Ti2NbAl5 (I4/mmm), Ga substituting for Al (next to 8 Al and 4 Nb), 1 out of 25 | DFT-PBEsol | substitutional energy: 0.03 eV
HfZrGe2 (Pmc21), (010) surface, 5.3 Å film | DFT-PBEsol | E_vac − EF: 4.04 eV
V2Sn2S5Se3 (Pm) | HSE06+D3(BJ) | largest on-site spin moment: 1.407 μ_B
Rh3CuZn2, slab model of the (010) surface, approximately 13 Å thick, {110} in cubic notation | AM05 | calculated band-gap energy: 0.00 eV
B-V2O5, Co substituting for vanadium, 1 out of 8 | DFT (r2SCAN) | net μ_spin per cell: 2 μ_B | largest on-site spin moment: 0.910 μ_B
Cd5ZnSe3Te3 (P3m1), neutral Se-site vacancy (site 2 of 3), simulation box of 36 atoms | r2SCAN+D3(BJ) | calculated max. energy gap near EF: 0.842 eV | calculated energy of the lowest unoccupied state relative to the highest occupied state: 0.842 eV
Mg3Y3PtCuZn (P3), neutral Mg interstitial, simulation box of 27 atoms | DFT-PBEsol | electronic DOS in a window of about ±0.4 eV centered on the Fermi energy: 0.678 states/eV per atom
NaCoNi2O6 (C2/m), F substituting for O (site 1 of 2), 1 out of 30 | DFT-PBEsol | substitutional energy: -0.59 eV
La2SbTe3 (P4/nmm) | r2SCAN+SOC (remark: doubtful: it includes the strain energy of another functional's geometry) | formation energy: -1.55 eV atom⁻¹
MgBeSnPbP4 (I-4) | DFT (LDA) (remark: doubtful: it includes the strain energy of another functional's geometry) | formation energy: -0.15 eV atom⁻¹
Zr5Sn3Si (P63/mcm), neutral Si-on-Sn antisite defect, simulation box of 36 atoms | DFT (r2SCAN) | electronic DOS in a window of about ±0.4 eV centered on the Fermi energy: 0.548 states/eV per atom
MnCoSn4 (I422), (100) surface, 12.9 Å film | DFT (LDA) (remark: doubtful: it includes the strain energy of another functional's geometry) | surface energy: 1.17 J/m²
ZnCN2 (R-3m) | DFT-PBEsol | calculated max. energy gap near EF: 1.984 eV | calculated energy of the lowest unoccupied state relative to the highest occupied state: 1.984 eV [observed: ZnCN2 (I-42d): band gap 4.32 eV (indirect gap)]
cubic diamond (C), substitutional Be dopant, 1 out of 54 | DFT-PBEsol (remark: doubtful) | net μ_spin per cell: 0.299 μ_B | largest on-site spin moment: 0.043 μ_B
Ti6RuSi11 (P1), close dopant pair | r2SCAN+D3(BJ)-ATM (remark: doubtful) | pair binding energy (negative = bound): -0.385 eV
CaS2C2O6F6 (R-3), sheet, 2 layers | optB86b-vdW | E_vac − E_CBM: 1.53 eV
C15 EuPt2 | DFT-PBEsol | formation energy: -1.00 eV atom⁻¹
MoN (P3m1) | rVV10 | electronic DOS in a window of about ±0.4 eV centered on the Fermi energy: 0.577 states/eV per atom
Cs3SO4F (P-43m), Se substituting for F, 1 out of 4 | hybrid DFT (HSE06) (remark: doubtful: differences from other cells or methods may come from unequal k-meshes, smearings or other settings) | largest on-site spin moment: 0.804 μ_B
CdZn2S3 (R3m), Hg substituting for Zn (site 1 of 2), 1 out of 8 | r2SCAN+D3(BJ) | substitutional energy: 1.55 eV
MoPd12Au3 (P4/mmm), neutral Pd-site vacancy (site 5 of 5), simulation box of 32 atoms | DFT-PBEsol | electronic DOS in a window of about ±0.4 eV centered on the Fermi energy: 1.091 states/eV per atom
NbCu2 (P63/mmc), neutral Cu vacancy (site 2 of 2), 36-atom cell, Cu-rich | DFT-PBEsol | ΔEf: 1.82 eV
Ru4NiAl5 (P4/mmm) | MACE-MPA-0 (machine-learned potential) | c44: 109.4 GPa | Hill-averaged Poisson ratio: 0.245 | polycrystalline longitudinal sound velocity: 6.704 km/s | transverse wave speed cT in a polycrystalline solid: 3.894 km/s | Debye characteristic temperature from elastic data: 542.6 K
Ra2ZnBi2 (C2/c), neutral Bi-site vacancy, pure-element reservoirs, 30-atom supercell | hybrid DFT (HSE06) (remark: doubtful: it includes the strain energy of another functional's geometry) | ΔEf: 2.66 eV
InGa2AlSe4 (P3m1), Pb substituting for Al (next to 1 In and 3 Se), 1 in 6 | DFT (LDA) (remark: doubtful) | net μ_spin per cell: 0.008 μ_B | largest on-site spin moment: 0.002 μ_B
Mn2NiAl3 (P4/mmm) | DFT (LDA) | magnetic moment per atom: 0.73 μ_B/atom
TaPt2 (Cmcm) | DFT (r2SCAN) | volume: 16.1 Å^3/atom [observed: volume 15.90 Å³/atom (diffraction)]
PdAu (Pmma), (100)-oriented surface, 9.3 Å thick layer | MS1 | E_vac − EF: 5.26 eV
FeCoPt6Cu8 (P-1) | HISS | magnetic moment per atom: 0.36 μ_B/atom
Zr5S2 (P-1), neutral Zr-on-S antisite defect, simulation box of 28 atoms | DFT (r2SCAN) | average outward movement of the atoms coordinating the defect site: 0.124 Å | maximum host-atom displacement Δr_max: 0.383 Å
Co4PdSe8 (I-4m2), Zn substituting for Co, 1 out of 8 | DFT (r2SCAN) | substitutional energy: 0.49 eV
Ti5Te (Cmmm), neutral Ti-site vacancy (site 3 of 3), 36-atom simulation cell, Ti-rich chemical potentials | hybrid DFT (HSE06) (remark: doubtful: it includes the strain energy of another functional's geometry) | ΔEf: 2.01 eV